| Compound | Symmetry | System | Theory | Remark | Result | lab value |
|---|---|---|---|---|---|---|
| Co₂B | I4/mcm | - | GGA-PBEsol | - | lattice constant a 4.901 Å; lattice constant c 4.174 Å; density 8.523 g/cm³; mean distance to the nearest neighbour 2.098 Å; shortest distance between two atoms 2.087 Å | a = 5.016, c = 4.22 Å (CuAl2 type, X-ray powder diffraction), density = 8100 kg/m³ |
| GaAlNAs | P3m1 | C_As defect, 25% C | GGA-PBEsol | - | lattice constant a 3.451 Å; lattice constant c 5.816 Å; mean distance from the doped site to its 4 nearest neighbours 1.970 Å; change in volume per atom -9.081 % | - |
| Cd₃SSeTe | Imm2 | V_Cd (q = 0) defect (next to 2 S and 2 Se), 30-atom cell, from the pure elements | DFT-LDA | doubtful: it includes the strain energy of another functional's geometry | formation energy 3.53 eV | - |
| Bi₆Te₆Se₂S | - | 2D form | GGA-PBE | - | mean distance to the nearest neighbour 3.065 Å; height between the outermost atoms 7.218 Å; lattice constant a 7.478 Å; mean distance from Se to its 6 nearest neighbours 3.109 Å; mean distance from S to its 6 nearest neighbours 3.068 Å | - |
| Cr3Si-type Nb₃Pt | - | Ti_Nb defect, 1 in 24 | GGA-PBEsol | - | density of states within about 0.4 eV of the Fermi level 1.011 states/eV per atom | - |
| cubic BAs | F-43m | (110) surface, 16.9 Å film | PBE0@PBE | - | ionization potential 5.76 eV | - |
| alpha-GeTe | R3m | Al_Ge defect, 1 in 16 | DFT-LDA | doubtful: it includes the strain energy of another functional's geometry | substitution energy -0.17 eV | - |
| Ba₂HfO₄ | I4/mmm | - | HSE06@PBE | - | calculated band gap 4.98 eV | - |
| Ga₂AlAs₃ | P3m1 | - | PET-OMat-S (machine-learned potential) | - | volume 23.7 Å³/atom | - |
| Sb₄S₃SeTe₂ | Pm | 2D form, 2 layers | PBE+D3(BJ) | - | mean distance to the nearest neighbour 2.780 Å; height between the outermost atoms 16.50 Å; mean spacing of the layers 9.520 Å | - |
| Mo₂Se₂STe | - | 2D form | RPBE | - | electron affinity 3.77 eV | - |
| ZnHgTe₂ | Cm | - | r2SCAN meta-GGA | - | formation energy -0.37 eV/atom | - |
| BaCuP | P6₃/mmc | Ge_P defect, 1 in 8 | GGA-PBEsol | - | density of states within about 0.4 eV of the Fermi level 0.295 states/eV per atom | - |
| Na₂MgCl₄ (100) | Pbam | 13.7 Å film | PET-MAD-S 1.6 (machine-learned potential) | - | surface energy 0.38 J/m2 | - |
| Li₂PtSb (110) | F-43m | 13.5 Å film | GGA-PBE | - | mean distance to the nearest neighbour 2.658 Å; distance between the film's outermost nuclei 11.87 Å; shortest distance between two atoms 2.556 Å | - |
| GeSi₃H | - | 2D form, with F for the outermost H | HSE06@PBE | - | calculated band gap 1.06 eV | - |
| B1 LiCl (001) | - | 15.4 Å film | HSE06@PBE | - | calculated band gap 7.12 eV | bulk LiCl (Fm-3m): band gap = 9.4 eV |
| Mg₃CuAg₄ | C222 | - | GGA-PBEsol | - | volume 16.6 Å³/atom | - |
| alpha-CaF₂ | - | V_F (q = 0) defect, 24-atom cell | HSE06+D3(BJ) | - | calculated widest gap near the Fermi level 6.552 eV; calculated gap between filled and empty levels 1.434 eV; net spin moment of the cell 1 μB; largest spin moment on one atom 0.027 μB | undoped CaF2 (Fm-3m): band gap = 12.0 eV |
| NbC | F-43m | Sb_Nb defect, 1 in 16 | DFT-LDA | doubtful: it includes the strain energy of another functional's geometry | substitution energy 3.28 eV | - |
| TaMo₄ (010) | Fmmm | 9.1 Å film | PW91 | - | work function 4.26 eV | - |
| RbNaClI | P4mm | (110) surface, 9.7 Å film | GGA-PBE | - | mean distance to the nearest neighbour 2.953 Å; distance between the film's outermost nuclei 6.540 Å; shortest distance between two atoms 2.633 Å | - |
| alpha-Ta2C | P-3m1 | (10-10) surface, 8.0 Å film | GGA-PBEsol | - | surface energy 3.92 J/m2 | - |
| RuNiCu3 | I4mm | (110) surface, 5.3 Å film | DFT-LDA | - | density of states within about 0.2 eV of the Fermi level 1.241 states/eV per atom | - |